Calculated properties

PBE0@PBE run on GeSiN2O (space group P21), (100) facet, 9.7 Å slab finished: computed band gap = 5.00 eV
HSE06@PBE run on t-ZrO2, (100) facet, 3.6 Å slab finished: computed band gap = 5.42 eV; vs lab value: bulk ZrO2 (tetragonal, P42/nmc): band gap = 5.8 eV
DFT-PBEsol run on PtCuAl4 (space group I422), (100) facet, 6.1 Å slab finished: computed band gap = 0.00 eV
HSE06@PBE run on BaCl2, (110) film, about 10 Å thick, with Pb for the outermost Ba finished: computed band gap = 4.81 eV
DFT-PBE run on L12 LaPb3 (space group Pm-3m), (111) surface, 8.6 Å film finished: computed band gap = 0.00 eV; vs lab value: bulk LaPb3 (Pm-3m): band gap = 0 eV (a metal, no gap)
PBE+D3(BJ) run on tetragonal SnO, 2D slab, 4-layer-thick film finished: computed band gap = 0.28 eV; vs lab value: SnO (P4/nmm): optical gap = 4.2 eV (nanostructure, 1 layer, electron energy-loss onset)
HSEsol run on GeBiSbTe4, 2D slab finished: computed band gap = 0.59 eV
PBE0@PBE run on ordered Cd0.5Zn0.5Te (space group P3m1), (11-20) facet, 13.3 Å slab finished: computed band gap = 2.86 eV
DFT-PBE run on ZnHgSSe (space group P3m1), (11-20) facet, 8.3 Å slab finished: computed band gap = 1.38 eV
HSE06@PBE run on GeSi2O6 (space group C2/c) finished: computed band gap = 5.18 eV
DFT-PBEsol run on Mg2LaNi (space group Cmcm) finished: computed band gap = 0.00 eV
HSE06+D3(BJ) run on wurtzite MgO (space group P63mc), (11-20) surface, 6.6 Å film finished: computed band gap = 4.56 eV; vs lab value: bulk MgO (rock salt, Fm-3m): band gap = 7.83 eV